DFT results

bismuth sulphide, 2D form, bilayer, parallel stacking, S above subsurface S | PBE+D3(BJ) | unit-cell parameter a 4.002 Å | mean NN distance 2.776 Å | distance between the outermost atomic planes 15.81 Å | vertical separation of the two layer centers 9.183 Å
C2 N1 P1 Ta2 Zr2 in #123, superlattice with 1/1 periodicity | DFT (PBEsol) | enthalpy of formation -0.83 eV per atom
Ba1 Mn1 O6 Sr1 W1 in #166, superlattice with 2/2 periodicity | RPBE (remark: doubtful: it includes the strain energy of another functional's geometry) | enthalpy of formation -2.26 eV per atom
trimagnesium diarsenide in #224 | DFT (PBEsol) | average electron effective mass 0.08 mₑ
Ge1 Si3 Ta4 in #47 | DFT (PBEsol) | enthalpy of formation -0.25 eV per atom
B2 muriate of potash | r2SCAN+D3(BJ) | average volume per atom 26.0 A^3/atom [experiment: KCl (Fm-3m): volume = 31.08 Å³/atom (298 K, diffraction)]
B2 Co1 Fe1 in #51, superlattice with 1/1 periodicity | PET-OMat-S (machine-learned potential) | enthalpy of formation -0.36 eV per atom
RuNiSi2 in Pmn21 | DFT (LDA) (remark: doubtful: it includes the strain energy of another functional's geometry) | enthalpy of formation -0.63 eV per atom
Co1 Fe2 Ni2 in #8 | DFT (PBE) | enthalpy of formation 0.00 eV per atom
Br1 Cl1 Cs1 I1 Sn1 in #47, superlattice with 1/1 periodicity | PET-OMat-S (machine-learned potential) | Voigt–Reuss–Hill shear modulus 8.74 GPa | E_Hill 22.72 GPa | highest Γ-point phonon frequency of the simulation cell 63.48 cm⁻¹ | Hill-averaged Poisson ratio 0.300 | polycrystalline P-wave velocity 2.804 km/s | transverse elastic wave velocity in the polycrystal 1.498 km/s
Hf1 N1 Ti1 in #31 | DFT (PBEsol) | average DOS within approximately ±0.4 eV of the Fermi level 0.504 states/eV per atom
SnPbSi2Ge4 in P3m1, 1 + 1 superlattice | DFT (PBE) (remark: doubtful: it includes the strain energy of another functional's geometry) | enthalpy of formation 0.19 eV per atom
Ga1 In1 Se2, 2D form, bilayer, one layer rotated by 180°, Se at the hollow site | PBE+D3(BJ) (remark: doubtful) | E_vac − E_VBM 5.33 eV
Ag1 Al1 Cu1 Pt1 in #123, superlattice with 1/1 periodicity | DFT (PBEsol) (remark: doubtful: it includes the strain energy of another functional's geometry) | enthalpy of formation -0.38 eV per atom
TaNbCN in P3m1, 2 + 2 superlattice | DFT (r2SCAN) | average DOS within approximately ±0.4 eV of the Fermi level 0.349 states/eV per atom
N2 Nb1 Zr1 in #12 | DFT (r2SCAN) | average DOS within approximately ±0.4 eV of the Fermi level 0.349 states/eV per atom
Mo1 S1 Te1 in #160 | PET-OMat-S+D3(BJ) (machine-learned potential) | average volume per atom 20.3 A^3/atom
Mo1 Re1 S2 Se2 in #8 | PBE+D3(BJ) | average volume per atom 18.1 A^3/atom
Al1 In3 N2 Sb2 in #25 | DFT (PBEsol) | average volume per atom 21.9 A^3/atom
Cd1 Hg4 Mg1 Se6 in #5, superlattice with 1/1 periodicity | DFT (PBEsol) | reciprocal of the direction-averaged inverse hole effective mass 0.603 mₑ
Mo1 O6 W1 in #11, superlattice with 2/2 periodicity | DFT (PBE) | calculated density 5.382 g/cm^3 | mean NN distance 1.816 Å | unit-cell parameter a 4.107 Å | b 5.314 Å | c lattice constant 10.62 Å | lattice angle β of the conventional cell 90.01 degrees
Cu3 Ir1 in #166 | DFT (PBE) | average volume per atom 12.8 A^3/atom
F2 Nb1 O4 Ta1 in #47, superlattice with 3/3 periodicity | DFT (PBEsol) | Nb–neighbour distance averaged over the 6 closest atoms 1.961 Å
Ge4 Ni2 Pd1 Pt1 in #6, superlattice with 2/2 periodicity | DFT (PBE) | calculated energy gap 0.00 eV